Calculated properties

DFT-r2SCAN run on Co2NiSi6 (space group P-3m1) finished: density of states within about 0.4 eV of the Fermi level = 0.215 states/eV per atom
PET-OMat-S (machine-learned potential) run on Hf4NbC5 (space group I4/mmm), (110) surface, 6.9 Å film finished: surface energy = 1.6 J/m²
SCAN run on Al12NbTa2Ti (space group Pmmm), neutral Al antisite on the Ta site, 32-atom supercell finished: density of states within about 0.4 eV of the Fermi level = 0.286 states/eV per atom
DFT-r2SCAN run on Bi2In2Ni3(001) slab (space group C2/m), t_film = 10.2 Å finished: work function = 4.3 eV
DFT-r2SCAN run on Cd2SSe2Zn (space group I-4m2), neutral S interstitial, 30-atom supercell finished: calculated widest gap near the Fermi level = 1.172 eV, calculated gap between filled and empty levels = 1.172 eV
DFT-PBEsol run on BaO6PbSn2 (space group Fm-3m) finished: density = 8.135 g/cm³, mean distance to the nearest neighbour = 2.223 Å, lattice constant a = 8.211 Å, mean distance from Ba to its 12 nearest neighbours = 2.903 Å, mean distance from Pb to its 12 nearest neighbours = 2.903 Å
rSCAN run on Ge2S2SeSn2Te (space group Pm) finished: hole mass (harmonic mean over directions) = 0.570 m_e
DFT-PBE run on CoHf2Mn(110) slab (space group P4/mmm), t_film = 4.4 Å (remark: doubtful: it includes the strain energy of another functional's geometry) finished: surface energy = 2.1 J/m²
DFT-r2SCAN run on Heusler VMn2Al (space group Fm-3m), (110) surface, 4.1 Å film (remark: doubtful) finished: work function = 4.5 eV
DFT-PBEsol run on Ge2HfPt (space group Pmn21) (remark: doubtful: it includes the strain energy of another functional's geometry) finished: formation energy = -0.5 eV per atom
DFT-r2SCAN run on HfNiSi4Ti2 (space group Pm), substitutional Mn impurity at the Ti site (8-fold site), 25% Mn doping finished: density of states within about 0.4 eV of the Fermi level = 0.514 states/eV per atom, spin polarisation near the Fermi level = 0.21 %, net spin moment of the cell = 2.45 μB, largest spin moment on one atom = 3.044 μB
DFT-r2SCAN run on NbO8TaVW (space group Imm2) finished: formation energy = -2.6 eV per atom
DFT (LDA) run on Fe3Ni2Au3 (space group P2/m) finished: mean distance from Ni to its 12 nearest neighbours = 2.640 Å, mean distance from Au to its 12 nearest neighbours = 2.662 Å
PBE+D3 run on AlAsB2Sb2 (space group P3m1), substitutional Sn impurity at the Sb site (4-fold site), site fraction 1/8 (remark: doubtful: it includes the strain energy of another functional's geometry) finished: substitution energy = 0.5 eV
DFT-PBE run on NaSSbSe (space group R3m) (remark: doubtful) finished: static dielectric constant = 89
DFT-PBEsol run on hcp Mg(10-10) slab (space group P63/mmc), t_film = 22.0 Å finished: density of states within about 0.2 eV of the Fermi level = 0.475 states/eV per atom
DFT-PBEsol run on Al2LuO6Y (space group R32) (remark: doubtful: the cell and its end members may not have kept one structure) finished: energy of mixing from YAlO3 and LuAlO3 in the R-3c structure = 2.295 meV/atom
DFT-PBE run on Ge4NbTi (space group Amm2) finished: formation energy = -0.3 eV per atom
DFT-r2SCAN run on AlB3N4 (space group P-4m2), substitutional Hg impurity at the B site (site 2 of 2), 16.7% Hg doping (remark: doubtful: the moment doesn't fit the electron count, so bands are partly filled on this k-mesh) finished: net spin moment of the cell = 0.675 μB, largest spin moment on one atom = 0.113 μB
DFT-PBE run on RuRhAl2 (space group P4/mmm), (110) surface, 4.2 Å film (remark: doubtful: it includes the strain energy of another functional's geometry) finished: surface energy = 2.2 J/m²
DFT-r2SCAN run on InI (space group Cmcm), sheet, 1 layer finished: ionization energy = 5.1 eV
DFT-PBE run on PdTaNbSe6 (space group Cm), sheet, 1 layer (remark: doubtful: it includes the strain energy of another functional's geometry) finished: formation energy = -0.7 eV per atom
DFT-r2SCAN run on chalcopyrite As2MgSi(110) slab, t_film = 8.4 Å finished: calculated smallest direct gap = 1.125 eV; vs expt.: bulk As2MgSi (I-42d): optical gap 1.83 eV (at an unstated temperature)
DFT-r2SCAN run on PtSeTe (space group P3m1), neutral vacancy on the Se sublattice, 27-atom supercell finished: mean outward shift of the defect site's first shell of neighbours = 0.100 Å, largest shift of a host atom = 0.215 Å
DFT-PBE run on GeSi2Sn3(010) slab (space group Imm2), d_slab = 4.3 Å, hydrogen termination finished: ionization energy = 4.5 eV
DFT (LDA) run on Ge5Si2C (space group P3m1), In substituting for Ge (site 4 of 5), 5% In finished: density of states within about 0.4 eV of the Fermi level = 0.115 states/eV per atom
DFT-PBEsol run on ZrVP (space group Pnma), (100) surface, 13.1 Å film finished: calculated band gap = 0.0 eV
DFT-PBEsol run on MgO2Zn(11-20) slab (space group R-3m), t_film = 7.5 Å finished: ionization energy = 4.7 eV
SevenNet-l3i5 (machine-learned potential) run on Sr2TiNbO6 (space group I4/m), (100) surface, 8.5 Å film finished: surface energy = 1.0 J/m²
DFT-PBEsol run on MnO4Sn (space group P2/m), neutral vacancy on the O sublattice (3-fold site), 24-site supercell, all Δμ = 0 relative to the elemental phases finished: formation energy = 3.2 eV
DFT-PBEsol run on CuBi (space group P63/mmc), (11-20) surface, 8.7 Å film finished: density of states within about 0.2 eV of the Fermi level = 0.349 states/eV per atom
DFT-PBEsol run on Nb2AsP (space group Imm2), (010) surface, 3.4 Å film finished: mean distance to the nearest neighbour = 2.429 Å, distance between the film's outermost nuclei = 4.779 Å, shortest distance between two atoms = 2.394 Å